Simulation summary

GGA-PBEsol predicts that the (100) surface of MgZnF4 [P-421m] (7.1 Å film) has an ionization energy of 8.56 eV. MS2 predicts that the (100) surface of ZnLiKS2 [I-4m2] (7.8 Å film) has an ionization energy of 5.58 eV. r²SCAN predicts that a neutral Se vacancy in a sheet of GeSe (36-atom cell) has an ionization energy of 4.30 eV. GGA-PBE gives a two-dimensional structure of Janus PtSSe (2 layers) (remark: doubtful) an ionization energy of 5.68 eV. r²SCAN predicts that the (11-20) surface of ordered Ga0.8Al0.2As [R3m] (6.1 Å film) has an ionization energy of 5.33 eV. GGA-PBE predicts that the (11-20) surface of ordered Al0.5Ga0.5P [P3m1] (5.8 Å film) has an ionization energy of 5.72 eV. PBE+D3 predicts that the (10-10) surface of WZ InP (14.4 Å film) has an ionization energy of 5.16 eV. When InP (F-43m) is measured, the ionisation energy is 5.7 eV (photoemission threshold). GGA-PBE gives the (010) surface of Sc4InN5 [Immm] (6.8 Å film) an ionization energy of 3.82 eV. GGA-PBE gives the (110) surface of cubic BaCl2 [Fm-3m] (10.3 Å film) an ionization energy of 6.23 eV. GGA-PBEsol predicts that the (010) surface of GeSi3C [Cm] (3.5 Å film) has an ionization energy of 5.16 eV. r²SCAN predicts that the (100) surface of ordered Si0.5Ge0.5C [P-4m2] (4.7 Å film, hydrogen-capped) has an ionization energy of 5.06 eV. DFT-LDA gives the (110) surface of rutile TiO2 [P42/mnm] (9.7 Å film) an ionization energy of 7.74 eV. In experiments on the (110) surface of TiO2 (P42/mnm), the ionisation energy is 8.2 eV ((110) face). HSE06@PBE gives the (010) surface of Al3YN4 [Cm] (4.9 Å film) an ionization energy of 5.15 eV. HSEsol predicts that the (001) surface of α-cristobalite SiO2 (10.7 Å film) has an ionization energy of 9.39 eV. Experimentally, SiO2 (amorphous) has an ionisation energy of 9.4 eV. r²SCAN gives the (110) surface of KNaSe [F-43m] (10.3 Å film) an ionization energy of 3.89 eV. GGA-PBE gives the (11-20) surface of GaAlBAs3 [P3m1] (9.6 Å film) an ionization energy of 4.96 eV. HSE gives the (010) surface of SnSi5 [Imm2] (5.9 Å film, hydrogen-capped) an ionization energy of 4.70 eV. PBE+U gives Co substituting for Cr in a sheet of Cr2F3Cl3 (12.5% Co) (remark: doubtful) an ionization energy of 7.51 eV. GGA-PBE gives the (11-20) surface of In2PBi [R3m] (6.6 Å film) an ionization energy of 4.41 eV. HSE06@PBE gives the (100) surface of guanajuatite (Bi2Se3) (5.8 Å film) an ionization energy of 5.87 eV. PBE+D3(BJ) predicts that the (11-20) surface of ordered CaCl1.5Br0.5 [P-6m2] (4.7 Å film) has an ionization energy of 6.51 eV. HSE predicts that a two-dimensional structure of GeBi2Te4 (under +1% of biaxial strain in its plane) has an ionization energy of 5.53 eV. HSE gives the (001) surface of KF [Fm-3m] (21.2 Å film) an ionization energy of 7.56 eV. In experiments on KF (Fm-3m), the ionisation energy is 10.44 eV (photoelectric threshold). DFT-LDA gives a two-dimensional structure of ordered W0.5Mo0.5S2 [C2/m] (4 layers) an ionization energy of 5.44 eV.